DFT results

With DFT-HSE06, we obtain for a neutral phosphorus vacancy defect (next to 4 S) in LaTl<sub>2</sub>P<sub>2</sub>S<sub>7</sub> (No. 12) (24 atoms/cell) a computed E<sub>gap</sub> (HOMO-LUMO) of 0.000 eV.
Calculations on ZnIn<sub>2</sub>SeS<sub>3</sub> (No. 8) with DFT-PBEsol yield an electron band mass of 0.16 m_e.
With DFT-HSE06, we obtain for the BaSr<sub>4</sub>O<sub>5</sub>(010) surface (No. 12) (7.3 Å thick layer) a mean distance to the closest neighbouring atom of 2.375 Å, a film thickness (nucleus to nucleus) of 5.736 Å and a minimum nearest-neighbour distance of 2.340 Å.
Calculations on a (001) slab of PtCu<sub>2</sub> (around 11 angstroms thick, outermost copper swapped out for nickel) with HSEsol yield a net magnetic moment μ of 0.2 μB/atom.
With DFT-r2SCAN, we obtain for a copper dopant on a tungsten site in scheelite-type barium tungsten oxide (No. 88) (25% Cu substitution) a net magnetic moment of the simulation cell (spin only) of 5 μ_B and a largest single-site spin moment (m<sub>max</sub>) of 1.108 μ_B.
With r²SCAN+D3(BJ)-ATM+SOC, we obtain for the Cs<sub>5</sub>HF<sub>4</sub>(110) surface (No. 87) (20.1 Å thick layer) (remark: doubtful: it includes the strain energy of another functional's geometry) a surface formation energy of 0.3 J/m².
With DFT-r2SCAN, we obtain for ZrPdGe (No. 36) a mean density of states in a window of roughly ±0.4 eV centred on E<sub>F</sub> of 0.258 states/eV per atom.
With HISS, we obtain for the Cd<sub>2</sub>Zn<sub>3</sub>S<sub>4</sub>Se(100) surface (No. 44) (7.9 Å thick layer) a computed electronic band gap of 3.3 eV.
Calculations on a neutral molybdenum vacancy defect (site 2 of 2) in WMoS<sub>3</sub>Se (No. 44) (24 atoms/cell) with r²SCAN+D3(BJ) (remark: doubtful: the moment doesn't fit the electron count, so bands are partly filled on this k-mesh) yield a computed E<sub>gap</sub> (HOMO-LUMO) of 0.000 eV.
Calculations on the CaAg<sub>3</sub>In(100) surface (No. 107) (8.2 Å thick layer) with N12 yield an E<sub>vac</sub> − E<sub>F</sub> of 3.4 eV.
Calculations on the silver thioaluminate(11-20) surface (No. 166) (12.3 Å thick layer) with DFT-r2SCAN yield a computed electronic band gap of 2.1 eV. Measurements on bulk AgAlS2 (I-42d) find a band gap of 3.13 eV (single crystal, room-temperature gap).
Calculations on the BaPd<sub>2</sub>SnSb(010) surface (No. 11) (9.3 Å thick layer) with DFT-PBEsol yield a surface formation energy of 0.8 J/m².